DFT results

According to DFT-r2SCAN, YBe3Al2 (Cmmm) has a formation enthalpy of -0.2 eV per atom.
At the DFT-r2SCAN level, orthorhombic zinc palladium platinum oxide ZnPdPt2O6 (Cmmm, no. 65) shows a formation enthalpy of -0.9 eV per atom.
According to r2SCAN+rVV10, SrHgGeSe4 (Ama2) has a formation enthalpy of -0.9 eV per atom.
At the DFT-r2SCAN level, rhombohedral intermetallic LiTc3Pd2 (R3m, no. 160) (non-spin-polarized) shows a formation enthalpy of -0.1 eV per atom.
At the DFT-r2SCAN level, hexagonal intermetallic SrHgIn (P6_3/mmc, no. 194) shows a formation enthalpy of -0.6 eV per atom.
According to DFT-r2SCAN, monoclinic lithium strontium tungsten nitride LiSrWN3 (Cc, no. 9) has a formation enthalpy of -1.0 eV per atom.
At the DFT-r2SCAN level, hexagonal lithium palladium niobium oxide Li2PdNbO2 (P-6m2, no. 187) shows a formation enthalpy of -1.8 eV per atom.
At the DFT-r2SCAN level, hexagonal intermetallic Pt2HfAl (P6_3/mmc, no. 194) shows a formation enthalpy of -1.2 eV per atom.
According to DFT-r2SCAN, tetragonal intermetallic Sc2Sn7 (I-4m2, no. 119) has a formation enthalpy of -0.3 eV per atom.
At the DFT-r2SCAN level, rhombohedral lithium calcium cadmium oxide Li6Ca2CdO6 (R-3, no. 148) shows a formation enthalpy of -2.2 eV per atom.
According to r2SCAN+rVV10, tetragonal thallium bismuth titanium oxide TlBiTi2O6 (P4/mmm, no. 123) has a formation enthalpy of -2.4 eV per atom.
According to r2SCAN+rVV10, rhombohedral ordered Mg0.5Zn0.5SiO3 (R-3, no. 148) has a formation enthalpy of -2.7 eV per atom.
According to DFT-r2SCAN, monoclinic CaPO3F (C2/m, no. 12) has a formation enthalpy of -3.1 eV per atom.
At the optB86b-vdW level, monoclinic SnBrF (P2_1/m, no. 11) shows a formation enthalpy of -1.6 eV per atom.
According to DFT-r2SCAN, TlSnBi (Imm2) has a formation enthalpy of 0.1 eV per atom.
At the r2SCAN+U level, rutile NiF2 shows a formation enthalpy of -2.3 eV per atom. Experimentally, it has a formation enthalpy of -157.2 kcal/mol (298 K).
According to DFT-r2SCAN, monoclinic chromium titanium selenide Cr2TiSe4 (C2/m, no. 12) has a formation enthalpy of -1.0 eV per atom.
At the r2SCAN+rVV10 level, tetragonal cesium aluminum titanium oxide CsAlTiO4 (I-4, no. 82) shows a formation enthalpy of -3.1 eV per atom.
According to DFT-HSE06, tetragonal copper chromium oxide CuCr2O4 (I4_1/amd, no. 141) has a formation enthalpy of -1.9 eV per atom. Experimentally, CuCr2O4 (I41/amd) has a formation enthalpy of -1293 kJ/mol (298 K).
According to DFT-r2SCAN, CuBe2InTe4 (I-4) has a formation enthalpy of -0.4 eV per atom.
According to DFT-r2SCAN, orthorhombic cesium tantalum molybdenum oxide CsTaMoO6 (Ima2, no. 46) has a formation enthalpy of -2.6 eV per atom.
At the r2SCAN+rVV10 level, rhombohedral radium zirconium selenide Ra4ZrSe6 (R-3c, no. 167) shows a formation enthalpy of -2.1 eV per atom.
According to DFT-r2SCAN, orthorhombic niobium vanadium nitride Nb2VN5 (Cmcm, no. 63) has a formation enthalpy of -0.9 eV per atom.
At the r2SCAN+D4 level, tetragonal gold iodide AuI (I4_1/amd, no. 141) shows a formation enthalpy of 0.0 eV per atom. Measurements on AuI (P42/ncm) find a formation enthalpy of 0 eV/atom (powder, 298.15 K, evaluated thermochemical table).